First-principles data

Task: estimate the DFT-PBE result for TiZrO4 (P4/nbm).
Answer: calculated band gap 2.9 eV
In experiments on TiZrO4 (alloy, Pbcn), the band gap is 3.65 eV (diffuse reflectance at room temperature).

Task: estimate the PBE+D3(BJ) result for a sheet of WMoSe4 (C2/m) (1 layer).
Answer: formation energy per atom -0.5 eV atom⁻¹

Q: What does DFT (LDA) give for a neutral P vacancy (next to 2 Ga and 2 In) in InGa4P5 (Imm2) (30-atom cell, from the pure elements) (remark: doubtful: it includes the strain energy of another functional's geometry)?
A: The defect formation enthalpy ΔHf is 2.9 eV.

Task: estimate the DFT (LDA) result for Ba2HfO5SZr (Imma) (remark: doubtful).
Answer: hole effective mass (harmonic mean over directions) 0.920 m_0

Task: estimate the DFT-PBE result for a substitutional Bi impurity at the Sn site (BiSn) in CdO4SnZn (Pmma) (1 in every 4 substituted).
Answer: a-axis length 6.301 angstrom, lattice constant b 3.345 angstrom, unit-cell edge length c 9.112 angstrom, average distance from the dopant site to its 6 nearest neighbors 2.270 angstrom and atomic volume change ΔΩ/Ω0 2.145 %

Q: What does PBE0 give for Al13As4GeIn2P12 (P1)?
A: The calculated widest band gap in the vicinity of the Fermi level is 1.619 eV and the calculated occupied-unoccupied gap is 0.000 eV.

Q: What does r2SCAN+D3(BJ)-ATM+SOC give for AgCuPtZn (110) (Pmm2) (4.5 Å thick)?
A: The electronic density of states near the Fermi level (within about 0.2 eV) is 0.385 states/eV per atom.

Task: estimate the PBE+D3(BJ) result for a neutral Cd vacancy in ZnCd3O4 (P-43m) (32-atom cell).
Answer: total magnetic moment per cell 2 μ_B and maximum atom-resolved spin moment 0.314 μ_B

Q: What does DFT-PBE give for GaNb4Se8 (F-43m)?
A: The a-axis length is 10.53 angstrom.
Experimentally, it has a = 10.42 Å (300 K, synchrotron powder X-ray diffraction at ambient pressure).

Q: What does DFT-PBEsol give for ordered TiPtSi0.25Ge0.75 (P-43m)?
A: The electron effective mass m* is 0.55 m_0.

Q: What does DFT-PBE give for ordered RuGe0.5Si0.5 (P2_1) (remark: doubtful: it includes the strain energy of another functional's geometry)?
A: The formation energy per atom is -0.4 eV atom⁻¹.

Q: What does DFT-PBE give for a substitutional Sn impurity at the Ni site (SnNi) in vaesite (nickel disulphide) (1 in every 8 substituted)?
A: The electronic density of states near the Fermi level (within about 0.4 eV) is 0.684 states/eV per atom.

Task: estimate the DFT-PBE result for ordered NbAs0.25P0.75 (Cm).
Answer: electronic density of states near the Fermi level (within about 0.4 eV) 0.287 states/eV per atom

Q: What does revPBE+D3(BJ) give for a sheet of BN?
A: The EA is 1.0 eV.

Task: estimate the DFT-PBEsol result for the (001) surface of wolframite-type ScTaO4 (P2/c) (10.3 Å film).
Answer: EA 3.4 eV

Task: estimate the PBE+D3(BJ) result for a 2D slab of Hf2S6Ti (C2/m) (number of layers: 2).
Answer: IP 6.1 eV

Q: What does DFT-r2SCAN give for a neutral Li-on-Ag antisite (LiAg) in AgIn2Li2 (R3m) (supercell size: 35 atoms)?
A: The average outward displacement of the defect's nearest neighbors is 0.019 angstrom and the maximum displacement of a host atom from its unrelaxed position is 0.156 angstrom.

Q: What does DFT-PBEsol give for the (100) surface of CoCuAl2 (Pmn21) (6.2 Å film)?
A: The electronic density of states near the Fermi level (within about 0.2 eV) is 0.688 states/eV per atom.

Task: estimate the SevenNet-0 (machine-learned potential) result for AsLuS4 (I4_1/amd).
Answer: mean atomic volume 25 Å³/atom

Q: What does DFT-r2SCAN give for Mg substituting for Bi (site 2 of 2) in a sheet of Bi2InSbS2Te4 (1 in 4)?
A: The a-axis length is 4.264 angstrom, the lattice constant b is 7.213 angstrom, the vertical height h between the lowest and highest atoms is 6.981 angstrom, the average distance from the dopant site to its 6 nearest neighbors is 2.914 angstrom and the per-atom area change ΔA/A0 is -0.931 %.

Task: estimate the PBE+D3(BJ) result for rhombohedral SbI3 (R-3).
Answer: average high-frequency dielectric constant 7.581 and orientationally averaged refractive index in the long-wavelength limit 2.753
Experiment gives it an electronic permittivity of 4.4 (along c) and a refractive index of 2.78 (at 589 nm, 298 K).

Task: estimate the DFT-PBE result for the (11-20) surface of delta′-NbN (P63/mmc) (7.5 Å film).
Answer: average nearest-neighbor distance 2.110 angstrom, height difference between the highest and lowest nuclei in the film 5.918 angstrom and smallest interatomic separation 2.023 angstrom

Q: What does PBE+D3(BJ) give for ordered CdS0.5Se0.5 (11-20) (P3m1) (4.3 Å thick) (remark: doubtful: it includes the strain energy of another functional's geometry)?
A: The E_surf is 0.4 J m-2.

Q: What does HSE06@PBE give for BiSb3Se3Te3 (Pm) (remark: doubtful: the gap is so narrow that the bands may be crossed or inverted)?
A: The calculated band gap is 0.1 eV.